Computed values

At the r²SCAN level, potassium aluminum molybdate (KAlMo2O8) [P-3m1] shows an average volume per atom of 15.6 Å³ per atom.
At the PBE0@PBE level, a 2D sheet of α-germanium monosulfide (1L nanosheet) shows an ionization energy of 5.78 eV. Experimentally, GeS (orthorhombic (GeS-type, Pnma)) has an ionisation energy of 5.7 eV (photoemission).
According to LDA, a film, in (0001) orientation, of AlZr3 (thickness ≈ 10 Å, Hf substituted for the outermost Zr) has a calculated band-gap energy of 0.00 eV.
At the rev-vdW-DF2 level, a neutral Mo-on-Se antisite defect (next to 3 W) in MoWSe4 [P-6m2] (24 atoms per supercell, pure elements as reference) shows a formation enthalpy of 4.95 eV.
At the HSE03 level, a neutral S-on-Se antisite defect (site 1 of 3) in Mo2SSe3 [P3m1] (24-atom supercell) shows a calculated largest Eg near the Fermi energy of 1.042 eV and a calculated E_LUMO − E_HOMO of 1.042 eV.
According to PBE, the (11-20) face of PbMgSSe [R3m] (6.1 Å thin film) has a conduction band minimum below the vacuum level of 3.76 eV.
According to LAK, Pd at a substitutional site in platinum (Pt) [Fm-3m] (1 in every 27 substituted) (remark: doubtful) has a density of states within about 0.4 eV of the Fermi energy of 1.514 states/eV per atom.
According to PBEsol, the (010) surface of RbTlTe [Pnma] (7.7 Å film) has an ionization energy of 3.87 eV.
According to PET-MAD-S 1.6 (machine-learned potential), ZrMoN2 [P-6m2] has a c44 of 143.2 GPa.
At the PET-OMAD-S (machine-learned potential) level, Ga2PN [P-4m2] shows an excess enthalpy over a mechanical mixture of F-43m GaN and F-43m GaP of 211.7 meV/atom.
According to vdW-DF-cx, the (110) surface of diamond cubic Si [Fd-3m] (7.7 Å film, hydrogen-capped) has a calculated minimum direct band gap of 1.224 eV. As measured, bulk Si (Fd-3m) has a smallest direct gap of 3.48 eV.
At the LDA level, ZnLi7Si4 [Cm] (middle dopant pair) (remark: doubtful: it includes the strain energy of another functional's geometry) shows an E_int of the pair (< 0 for attraction) of 0.106 eV.